Calculated properties

[HSE06] K3Mg2PaSe6 (space group C2/m): computed band gap = 2.87 eV
[HSE06] monoclinic Ca1 O3 S1 (space group P21/m): computed band gap = 5.81 eV
[HSE06] triclinic Bi1 Cl1 F8 (space group P-1): computed band gap = 4.33 eV
[HSE06] monoclinic Ag2CO3: computed band gap = 1.88 eV; vs experiment: optical gap 2.36 eV (from a Tauc plot for an indirect gap, at an unstated temperature, by diffuse reflectance, on a powder)